Computed values

lanthanum copper oxysulfide (space group P4/nmm) by DD-r2SCANH with spin-orbit coupling -> computed E_gap 3.1 eV; vs experiment: band gap 3.1 eV
NaSnN (space group P63mc) by DFT-HSE06 -> computed E_gap 1.8 eV